First-principles data

Rh2VSn in I4/mmm by r2SCAN0 (remark: in its own antiferromagnetic order) => magnetization M 0.00 Bohr magnetons per atom
9R-BaRuO3 in R-3m by DFT (LDA) => magnetization M 0.00 Bohr magnetons per atom [measured: BaRuO3 (3C cubic perovskite, Pm-3m): saturation moment per atom = 0.16 μB]
TiMn2 in P63/mmc by optB86b-vdW => magnetization M 0.00 Bohr magnetons per atom
cubic Cu₁₂Sb₄S₁₃ in #217 by B3LYP => magnetization M 0.07 Bohr magnetons per atom